First-principles data

crystal & symmetry & functional & V/N [Å^3/atom] & measured \\
\hline
BiScO3 & R3c & HSEsol & 13.4 & BiScO3 (C2): volume 13.73 Å³/atom (diffraction) \\
C1 Ge1 Nb2 Sc1 & #63 & GGA-PBEsol & 15.0 & - \\
O3 Sn1 Ti1 & #160 & HSE & 12.6 & - \\
C1 N6 Nb1 Ti6 & #160 & r²SCAN & 9.8 & - \\
Mg1 O6 Te1 Ti1 & #149 & r²SCAN+U & 10.3 & - \\
Cr1 O8 Ti2 V2 & #1 & r²SCAN+U & 10.2 & - \\
Cs2 P2 Si1 & #72 & r²SCAN & 33.4 & volume 32.66 Å³/atom (diffraction) \\
As1 Ba2 Cs3 O12 W2 & #2 & r²SCAN0 & 21.4 & - \\
copper germanide & #225 & r²SCAN & 12.4 & - \\
BiScAlTe3 & P-3m1 & r²SCAN+D4 & 33.1 & - \\
Ag3 Ir7 S12 & #12 & HSE & 18.6 & - \\
Cu1 Hf1 Te3 Tl1 & #62 & r²SCAN+rVV10 & 27.9 & - \\
NaCl-type barium oxide & - & HSE & 21.1 & - \\
NaC6 & R-3m & r²SCAN & 10.4 & - \\
Fe7Co2 & P-3m1 & r²SCAN & 11.5 & - \\
CsYZnSe3 & Cmcm & r²SCAN+rVV10 & 29.7 & volume 29.82 Å³/atom (153 K, diffraction) \\
Cd1 O4 Sc2 & #62 & r²SCAN & 11.7 & - \\
B2 La1 Lu1 O6 & #2 & r²SCAN & 11.9 & - \\
MnPdPt2O6 & Cmmm & r²SCAN+U & 11.4 & - \\
rhombohedral potassium niobate & #160 & r²SCANh & 12.9 & KNbO3 (P4mm): volume 12.98 Å³/atom (diffraction) \\
S4 Si1 Sn2 & #62 & r²SCAN & 25.9 & - \\
Ag1 Mo9 Na1 Se11 Tl2 & #2 & HSE & 22.5 & - \\
Al1 C2 Ti2 & #187 & r²SCAN & 11.8 & - \\
Cd7 In3 Rb4 Sb13 & #160 & r²SCAN+rVV10 & 33.0 & - \\
Bi8 F6 Si1 & #1 & HSEsol & 24.5 & - \\
N2 Ta1 W1 & #187 & GGA-PBEsol & 10.3 & - \\
GeSiAs2 & P3m1 & r²SCAN+rVV10 & 23.5 & - \\
silica & #12 & r²SCAN & 11.9 & SiO2 (P3121): volume 12.58 Å³/atom (diffraction) \\
trimanganese silicide & #225 & r²SCAN & 11.2 & volume 11.71 Å³/atom (diffraction) \\
Hg1 K2 Na2 Sb2 & #135 & r²SCAN & 37.6 & - \\
beryllium sulfide & #36 & HSE & 15.1 & - \\
As1 Rh1 Te1 & #198 & r²SCAN & 19.9 & - \\